DFT results

| compound | space group | case | method | result | expt. |
|---|---|---|---|---|---|
| CsBa2PI2 | P-6m2, No. 187 | - | optB86b-vdW | electron effective mass 0.40 electron masses | - |
| TaNb3P4 | P1, No. 1 | C2 order | PBEsol | volume 15.5 Å³ per atom | - |
| Y3InN4 | R-3m, No. 166 | - | PBE | lattice constant a 3.458 Å; lattice constant c 33.15 Å; density 6.351 g/cm³; mean distance to the nearest neighbour 2.421 Å; shortest distance from Y to its first shell of neighbours 2.403 Å; longest distance from Y to its first shell of neighbours 2.453 Å | - |
| GaTe | - | sheet, +1.5% biaxial strain in its plane | PBEsol | energy relative to the unstrained cell 3.669 meV/atom; mean in-plane stress, positive in tension 1.110 N/m | - |
| NbTaTi2Si4 | Pmm2, No. 25 | - | LDA | calculated band gap 0.00 eV | - |
| PtNi2Cu4 | R3m, No. 160 | +1% uniaxial strain along [0001] | PBE | volume 12.4 Å³ per atom | - |
| Th3Si2 | P4/mbm | +2% biaxial strain in the (100) plane, other dimensions held | r2SCAN+SOC | calculated band gap 0.00 eV | - |
| CLYC (Cs2LiYCl6) | - | at 3 GPa | PBE | calculated band gap 4.89 eV | Cs2LiYCl6 (Fm-3m) at ambient pressure: band gap 7.5 eV (estimate from optical spectroscopy) |
| InCu2AuSn2 | I4mm, No. 107 | on the lattice of AgCu2AuSn2 | WC | calculated band gap 0.00 eV | - |
| HgPbSe2 | P4/mmm, No. 123 | - | vdW-DF2 | density of states within about 0.2 eV of the Fermi level 0.322 states/eV per atom; mean Fermi velocity 4.304 10⁵ m/s; shear modulus (Hill average) 16.92 GPa; Young's modulus (Hill average) 44.31 GPa; elastic constant C11 62.16 GPa; elastic constant C12 33.69 GPa | - |
| rock-salt LiCl | Fm-3m, No. 225 | - | PBE+D3(BJ) | volume 15.9 Å³ per atom | volume 17.00 Å³/atom (diffraction) |
| FeB-type TiSi | Pnma, No. 62 | at 20 GPa | PBE | density of states within about 0.2 eV of the Fermi level 0.265 states/eV per atom | - |